Simulation summary

cubic indium mononitride, under 7.5 GPa by r²SCAN (remark: without LO-TO splitting) -> highest-frequency Γ mode without LO–TO splitting 495 cm-1; vs experimental value: InN (F-43m): highest zone-centre phonon = 457 cm⁻¹ (film, Raman scattering)
K2SrTa2O7 (I4/mmm), at 6 GPa by HSE06 -> theoretical band gap 3.6 eV; vs experimental value: K2SrTa2O7 (I4/mmm) at ambient pressure: band gap = 3.8 eV (powder, diffuse reflectance)
tetragonal Zr2CuZn (P4/mmm), in the Zr2AuZn lattice by HSE12s -> lowest Γ-point phonon frequency excluding acoustic modes (imaginary reported as negative) 94.00 cm-1
BeCd4Se3Te2 (Imm2), on the lattice of BeZn4Se3Te2 by HSE06 -> theoretical band gap 1.9 eV
tetragonal Sc2HfGa (P4/mmm) by HSEsol -> bulk modulus B0 88 GPa
tetragonal GeSi5 (I-4m2) by PBEsol on HSE06 bands + SOC -> directionally averaged electron mobility at 300 K 1359 cm2/V·s, μe,ab (300 K) 1485 cm2/V·s, mean transverse electron mobility (⊥ to the loading axis, 300 K) 1485 cm2/V·s, orientation-averaged mobility of holes at 300 K 937.5 cm2/V·s, basal-plane hole mobility at 300 K 943.3 cm2/V·s, out-of-plane (c-axis) hole mobility at 300 K 926.1 cm2/V·s
tetragonal TaAlN (P4/nmm) by TPSS -> formation energy from the elements -0.6 eV/atom
rhombohedral ordered In0.25Ga0.75As0.25P0.75 (R3m) by OFR2 -> theoretical lowest direct bandgap 0.899 eV